Task: estimate the DFT (PBE) result for HgCdSeTe (#160) (in the HgZnSeTe lattice).
Answer: DOS near E_F (about ±0.2 eV) 0.450 states/eV per atom and mean Fermi velocity ⟨v_F⟩ 5.588 10⁵ m/s

Task: estimate the DFT (PBEsol) result for a sheet of AgBiCl4 (+1% uniaxial strain along a shortest lattice vector) (remark: doubtful).
Answer: orientationally averaged effective hole mass (harmonic average) 1.351 m_0

Q: What does DFT (PBE) give for CsP₄F₁₃ (#82)?
A: The volume per atom is 18.9 Å³/atom.

Task: estimate the HSE06@PBE result for magnesium niobate (MgNb₂O₆) (#18).
Answer: computed electronic band gap 4.88 eV
In experiments on MgNb2O6 (Pbcn), the optical gap is 4.2 eV (single crystal, 15 K, optical absorption edge).

Task: estimate the rev-vdW-DF2 result for HfZrCN (#10) (uniaxial [001] strain of -1%).
Answer: DOS near E_F (about ±0.2 eV) 0.251 states/eV per atom, energy difference ΔE with respect to the unstrained lattice 1.769 meV/atom and stress along the uniaxial loading direction (positive for tension) -4.392 GPa

Q: What does HSE06@PBE give for pseudocubic cadmium indium selenide?
A: The computed smallest direct gap is 1.686 eV.
In experiments on it, the smallest direct gap is 1.72 eV (pseudocubic, 300 K, optical).

Task: estimate the GW (G₀W₀@PBE) result for WMoSe₂Te₂ (#156) (+4.5% [112̄0]/[0001] shear strain).
Answer: computed electronic band gap 0.92 eV

Task: estimate the DFT (PBE) result for VMoN₂ (#194) (+0.8% biaxial strain parallel to (0001)).
Answer: strain along the (0001) plane normal -0.336 %

Q: What does PET-MAD-S 1.6 (machine-learned potential) give for In₂Ga₂AlAs₅ (#160)?
A: The isotropic shear modulus μ (Hill approximation) is 33.04 GPa, the Young's modulus (Voigt–Reuss–Hill average) is 83.84 GPa, the C11 is 108.1 GPa, the C12 is 38.23 GPa, the C13 is 31.75 GPa and the C33 is 124.4 GPa.

Task: estimate the PBE+D3(BJ) result for TaMoS4 (P-6m2) (+3% biaxial strain in the (0001) plane).
Answer: strain along the (0001) plane normal -0.697 %

Task: estimate the BLYP result for HfVO₄ (#65).
Answer: volume per atom 11.8 Å³/atom

Task: estimate the r2SCAN meta-GGA result for ZrTiN2 (P4/mmm).
Answer: volume per atom 11.0 Å³/atom

Q: What does PET-MAD-S 1.6 (machine-learned potential) give for WMoO₆ (#11) (+1% biaxial strain parallel to (001))?
A: The volume per atom is 14.2 Å³/atom.

Task: estimate the rigid-ion Morse (force field) result for MgZn₄O₅ (#160) (-0.75% biaxial strain parallel to (0001)).
Answer: volume per atom 11.6 Å³/atom

Task: estimate the DFT (PBE) result for otavite (CdCO3) (R-3c).
Answer: C33 93.92 GPa, C44 28.93 GPa, Poisson's ratio from the Hill-averaged bulk and shear moduli 0.341, longitudinal sound speed in the polycrystalline material 5.255 km s⁻¹, polycrystalline shear wave velocity 2.583 km s⁻¹ and Debye temperature from elastic constants 377.3 K

Q: What does DFT (PBEsol) give for InBAl2N4 (Pm)?
A: The computed electronic band gap is 1.96 eV.